Computed values

Calculations on K3B2Nb3O12 (P31m) with r2SCAN yield a lattice parameter a of 8.807 Å and a unit-cell edge length c of 3.947 Å. Experimentally, it has a = 8.753, c = 3.966 Å (diffraction).
With PBE, we obtain for Hf(Ti) in orthorhombic TiNiSi2 (Pmn2_1) (25% Hf doping) a lattice parameter a of 3.820 Å, a lattice parameter b of 5.585 Å, a unit-cell edge length c of 5.036 Å, an average distance from the dopant site to its 11 nearest neighbors of 2.796 Å and a change in cell volume per atom of 2.456 %.
Calculations on 1T-platinum ditelluride with PBE+D3(BJ) yield a lattice parameter a of 4.050 Å and a unit-cell edge length c of 5.101 Å. As measured, it has a = 4.01, c = 5.201 Å (CdI2 type).
With r2SCAN, we obtain for N(O) in thenardite (anhydrous sodium sulfate) (Fddd) (1 out of 16) a lattice parameter a of 5.886 Å, a lattice parameter b of 9.780 Å, a unit-cell edge length c of 12.29 Å, a ⟨d_NN⟩ at the dopant site of 1.559 Å and a change in cell volume per atom of 1.185 %.
Calculations on Br(Te) in trigonal Sc6NiTe2 (P31m) (1 out of 6) with PBEsol yield a lattice parameter a of 7.688 Å, a unit-cell edge length c of 3.643 Å, an average distance from the dopant site to its 9 nearest neighbors of 2.981 Å and a change in cell volume per atom of -0.990 %.
With LDA, we obtain for rhombohedral Ge2SiC (R3m) a lattice parameter a of 3.531 Å and a unit-cell edge length c of 17.87 Å.
With r2SCAN, we obtain for Ga(Zn) in CdSb-type zinc monoantimonide (12.5% Ga doping) a lattice parameter a of 6.236 Å, a lattice parameter b of 7.792 Å, a unit-cell edge length c of 8.190 Å, an average distance from the dopant site to its 5 nearest neighbors of 2.809 Å and a change in cell volume per atom of 1.710 %.
Calculations on Cd(Na) in rhombohedral NaScO2 (R-3m) (1-in-7 doping, with +4.5% equibiaxial strain parallel to (0001)) with PBEsol yield a lattice parameter a of 3.292 Å, a unit-cell edge length c of 16.16 Å, an average distance from the dopant site to its 6 nearest neighbors of 2.562 Å and a change in cell volume per atom of 1.675 %.
Calculations on WVO4 (P21) with r2SCAN yield a lattice parameter a of 5.479 Å, a lattice parameter b of 4.746 Å, a unit-cell edge length c of 5.510 Å, a mass density of 7.919 g/cc, a mean nearest-neighbour distance of 1.926 Å and a lattice parameter β (conventional cell) of 119.0 deg.
With r2SCAN+D3(BJ), we obtain for trigonal Bi5SbSe4Te5 (P3m1) a lattice parameter a of 4.266 Å and a unit-cell edge length c of 30.27 Å.
With PBE, we obtain for hexagonal La2O3 (lanthanum(III) oxide) (P6/mmm) a lattice parameter a of 6.372 Å and a unit-cell edge length c of 3.287 Å.
Calculations on O(N) (site 4 of 8) in monoclinic ordered Sn0.5Si2.5N4 (Pm) (6.25% O doping) with r2SCAN yield a lattice parameter a of 7.852 Å, a lattice parameter b of 2.974 Å, a unit-cell edge length c of 7.917 Å, an average distance from the dopant site to its 2 nearest neighbors of 1.681 Å and a change in cell volume per atom of 1.656 %.
Calculations on trigonal ordered Ga0.5Al0.5P (P3m1) with r2SCAN yield a lattice parameter a of 3.865 Å and a unit-cell edge length c of 18.93 Å.
With r2SCAN, we obtain for trigonal Ag3In (P-3m1) a lattice parameter a of 3.027 Å and a unit-cell edge length c of 9.512 Å.
With PBEsol, we obtain for Sn(Sb) in trigonal ordered GaP0.5Sb0.5 (P3m1) (1 out of 9) a lattice parameter a of 4.048 Å, a unit-cell edge length c of 6.781 Å, an average distance from the dopant site to its 4 nearest neighbors of 2.557 Å and a change in cell volume per atom of -0.318 %.
Calculations on CuPt-ordered In0.5Ga0.5Sb with PBE yield a lattice parameter a of 4.556 Å, a unit-cell edge length c of 22.25 Å, a mass density of 5.333 g/cc, a mean nearest-neighbour distance of 2.741 Å and a mean interatomic distance between antimony and its 4 nearest neighbouring atoms of 2.788 Å.
With PBE, we obtain for S(P) (site 2 of 4) in rhombohedral ordered In0.25Ga0.75P (R3m) (1 out of 16) a lattice parameter a of 3.994 Å, a unit-cell edge length c of 39.02 Å, an average distance from the dopant site to its 4 nearest neighbors of 2.502 Å and a change in cell volume per atom of 1.123 %.
Calculations on rhombohedral PbCdSeTe (R3m) with PBE yield a lattice parameter a of 4.377 Å and a unit-cell edge length c of 21.15 Å.
With r2SCAN, we obtain for rock-salt CdS (Fm-3m) a lattice parameter a of 5.459 Å. When CdS (Fm-3m) is measured, a = 5.464 Å (powder).
Calculations on P(Se) (site 3 of 3) in trigonal ordered ZnS0.5Se0.5 (P3m1) (16.7% P doping) with r2SCAN yield a lattice parameter a of 3.878 Å, a unit-cell edge length c of 19.25 Å, an average distance from the dopant site to its 4 nearest neighbors of 2.383 Å and a change in cell volume per atom of -1.092 %.
Calculations on Sn(Sc) (site 2 of 4) in tetragonal Y2Sc4InN7 (I4mm) (25% Sn doping) with PBEsol yield a lattice parameter a of 3.301 Å, a unit-cell edge length c of 32.70 Å, an average distance from the dopant site to its 6 nearest neighbors of 2.366 Å and a change in cell volume per atom of 2.836 %.
Calculations on Mn(Ti) (6-fold site) in trigonal Ti2NbCAs2 (P3m1) (1 out of 8) with PBEsol yield a lattice parameter a of 3.279 Å, a unit-cell edge length c of 9.248 Å, an average distance from the dopant site to its 6 nearest neighbors of 2.440 Å and a change in cell volume per atom of -1.813 %.
With PBEsol, we obtain for W substituting for Mo (7-fold site) in TiMoP (Pmn21) (25% W) a lattice parameter a of 3.299 Å, a lattice parameter b of 6.518 Å, a unit-cell edge length c of 7.815 Å, an average distance from the dopant site to its 7 nearest neighbors of 2.644 Å and a change in cell volume per atom of -0.027 %.
With PBE+D3(BJ), we obtain for tetragonal LaBiO2I2 (P4mm) a lattice parameter a of 4.078 Å, a unit-cell edge length c of 9.049 Å, a mass density of 6.993 g/cc, a mean nearest-neighbour distance of 2.720 Å and a mean interlayer spacing ⟨d⟩ of 9.049 Å.